Compound; Space group; Case; lab value; Method; Remark; Result
Be4Ba3Si4B4O21; Pmn2_1; -; -; r²SCAN; -; energy relative to competing phases 22 meV atom⁻¹
Al2InF7; Pmc2_1; -; -; r²SCAN; -; "volumetric mass density 3.86 g cm⁻³; energy relative to competing phases 23 meV atom⁻¹; cohesive energy (E_coh) 5.01 eV atom⁻¹"
GaInTe2; P6_3mc; -; -; r²SCAN; -; average volume per atom 34.5 Å³ per atom
SnHfS3; Cmc2_1; -; -; r2SCAN+rVV10; -; formation energy per atom -1.26 eV atom⁻¹
CuSrBS4; I-4; -; -; r²SCAN; -; magnetic moment per atom 0.00 μ_B/atom
AlLiSiTe4; I-4; -; -; r²SCAN; -; "volumetric mass density 4.33 g cm⁻³; energy relative to competing phases 16 meV atom⁻¹; cohesive energy (E_coh) 3.22 eV atom⁻¹"
SiP; P6_3/mmc; -; -; TASK; -; computed E_g^dir − E_g (TASK) 1.40 eV
ZrNi6O8; Fm-3m; -; -; r²SCAN; -; average volume per atom 11.8 Å³ per atom
RbRu(CN)3; Fm-3m; -; -; r2SCAN+rVV10; -; formation energy per atom -0.20 eV atom⁻¹
VCrMnO6; P2_1; -; -; r2SCAN+U; -; magnetic moment per atom 0.00 μ_B/atom
MoWN4; P-6m2; -; -; r²SCAN; -; formation energy per atom -0.39 eV atom⁻¹
Al5CoTe3O18; C2/m; -; -; r²SCAN; -; "shear elastic modulus 145 GPa; tensile modulus 359 GPa"
WVBa2O6; Fm-3m; -; -; r2SCAN+U; -; average volume per atom 13.3 Å³ per atom
NaCaTa2O4F; P-6c2; -; -; r²SCAN; -; bulk modulus K 139 GPa
BeSiO3; Aem2; -; -; r²SCAN; -; electronic contribution to the dielectric constant from r2SCAN 2.54
Sc3ZnMgSbS8; R3m; start: r²SCAN, carriers: holes; -; G0W0@r2SCAN; -; "m_h* (G0W0, lightest direction) 0.35 m_0; one-shot GW effective mass of holes in the heaviest direction 1.56 m_0; assured valence-band density of states effective mass in the G0W0 approximation 3.78 m_0; N_v*K* (holes, G_0W_0) 11.9; assured G₀W₀ valence-band complexity factor 11.9"
Rb2Se5; P2_12_12_1; -; -; r2SCAN+rVV10; -; magnetic moment per atom 0.00 μ_B/atom
(As2)(S6)2(As4O6)2; R-3m; (10-14) surface; -; r2SCAN+rVV10; -; E_surf 0.15 J/m^2
SnV2C MAX phase; P6_3/mmc; -; -; r²SCAN; the magnetic order is undecided; "largest atomic magnetic moment 0.31 μ_B; saturation magnetic polarisation J_s 0.00 T; unsigned degree of spin polarisation at E_F 0.00 %; magnetic energy difference ΔE = E_other − E_FM (lowest-energy other order) -1 meV per magnetic atom"
MgGeTe2; R-3m; -; -; r2SCAN+rVV10; -; magnetic moment per atom 0.00 μ_B/atom
Mn2NdGe2; I4/mmm; -; ordered moment = 2.7 μB (for Mn, 2 K, neutron diffraction), saturation moment per atom = 1.2 μB (ThCr2Si2 type, powder, 4.2 K, at 20 kOe, Faraday method); r²SCAN; 4f moments left out; "largest atomic magnetic moment 3.64 μ_B; saturation magnetic polarisation J_s 0.00 T; unsigned degree of spin polarisation at E_F 0.00 %; magnetic energy difference ΔE = E_other − E_FM (lowest-energy other order) -76 meV per magnetic atom"
Ta2V4O9; P321; -; -; r2SCAN+U with independent particles and r2SCAN+U's gap; -; "spread in the absorption edge across light polarizations 0.00 eV; independent-particle electronic dielectric constant 7.23; absorption coefficient at 589 nm 31.75 per μm; theoretical maximum solar cell efficiency for a film 50 nm thick 22.6 %"
Sn4GeSiSe3S5; P1; -; -; r2SCAN+rVV10; -; formation energy per atom -0.49 eV atom⁻¹
Al6Zn2Sc3Ge; Pmmm; -; -; GGA-PBEsol; -; bulk modulus K 91 GPa